First-principles data

S (space group Pnnm), at 3 GPa / r2SCAN+D3(BJ) / calculated Eg (direct): 2.242 eV
V3MoC4 (space group P4/mmm) / PBEsol (remark: without LO-TO splitting) / ω_max(Γ): 710 cm⁻¹
anticotunnite Li2O, under uniaxial strain of -1.5% in the [001] direction / r2SCAN / atomic volume: 7.5 Å^3/atom [experiment: unstrained Li2O (Fm-3m): volume = 8.18 Å³/atom (diffraction)]
InNbO4 (space group P2/c) / HSE03 / calculated Eg (direct): 4.665 eV / median optical transition energy: 8.520 eV
Sn4PbS2Te3 (space group I4/mmm, no. 139) / BEEF-vdW / calculated energy band gap: 0.00 eV
FeTi2N (space group P6_3/mmc, no. 194) / PET-OMat-S (machine-learned potential) / ΔEf: -0.92 eV atom⁻¹
TiTaC (space group R3m, no. 160) / r2SCAN / theoretical density: 9.869 g cm⁻³ / average nearest-neighbour interatomic distance: 2.133 Å / unit-cell edge length a: 6.116 Å / unit cell dimension c: 15.01 Å / average nearest-neighbor distance at the 3-coordinate Ta site: 2.177 Å
Au2GaGe2 (space group Cmc21) / SevenNet-l3i5 (machine-learned potential) / atomic volume: 21.4 Å^3/atom
GaSc2F9 (space group P-3m1, no. 164), under uniaxial strain of -3.6% in the [0001] direction / GLLB-SC / conduction-band effective mass: 0.99 m₀
Heusler NbCo2Al (space group Fm-3m), -1.5% uniaxial strain along [001], other dimensions held / r2SCAN / net magnetic moment μ: 0.50 μB per atom [experiment: unstrained NbCo2Al (Fm-3m): saturation moment per atom = 0.338 μB (at 4.2 or 5 K)]
Mo2Zr3C2N3 (space group R3m, no. 160), under 5 GPa / r2SCAN+SOC / calculated energy band gap: 0.00 eV
Al6NiPtTi4 (space group Imm2, no. 44) / EAM (force field) / bulk modulus B: 102 GPa
RuMo5 (space group P4/mmm, no. 123) / BEEF-vdW (remark: doubtful: it includes the strain energy of another functional's geometry) / ΔEf: 0.10 eV atom⁻¹
Al7Rh (space group P-6m2, no. 187), under 10 GPa / LDA / electronic DOS in a window of about ±0.2 eV centered on the Fermi energy: 0.340 states/eV per atom
InPdTi6 (space group Pm-3, no. 200), under 1.5 GPa / r2SCAN+SOC / atomic volume: 16.7 Å^3/atom
ZrPt7 (space group Fm-3m), -3% uniaxial strain along [111] / EAM (force field) / strain energy per atom: 5.773 meV per atom / uniaxial stress (tension positive): -4.064 GPa
Au3Cu (space group I4/mmm) / MACE-MPA-0 (machine-learned potential) / ΔEf: -0.01 eV atom⁻¹ [experiment: Au3Cu (phase not stated): formation enthalpy = -16.1 kJ/mol (298 K)]
VSTe (space group I2_12_12_1, no. 24) / MACE-MPA-0 (machine-learned potential) / atomic volume: 28.9 Å^3/atom
CSe2 (space group P4_2/mnm, no. 136), under 0.5 GPa / HSE06+D3 / unit-cell edge length a: 5.512 Å / unit cell dimension c: 6.209 Å / theoretical density: 2.992 g cm⁻³ / average nearest-neighbour interatomic distance: 1.684 Å / shortest Se–X distance (X in the first shell): 1.684 Å / longest center-to-vertex distance in the Se coordination polyhedron: 1.684 Å
Al2Au3PdZr2 (space group P3m1, no. 156) / LDA (remark: doubtful: it includes the strain energy of another functional's geometry) / ΔEf: -0.69 eV atom⁻¹
Ni2SSe (space group P-4m2) / r2SCAN / ΔEf: -0.34 eV atom⁻¹
Ru2TaZr (space group P4/mmm, no. 123), under uniaxial strain of +2.4% in the [100] direction / SCAN+rVV10 / electronic DOS in a window of about ±0.2 eV centered on the Fermi energy: 0.910 states/eV per atom / mean Fermi velocity ⟨vF⟩: 3.054 10⁵ m/s / uniaxial stress (tension positive): 4.240 GPa
NiAs-type BiPt / TM / atomic volume: 22.6 Å^3/atom [experiment: volume = 22.13 Å³/atom (diffraction)]
Hf4CN3 (space group Cmmm, no. 65) / HSE06 / electronic DOS in a window of about ±0.2 eV centered on the Fermi energy: 0.216 states/eV per atom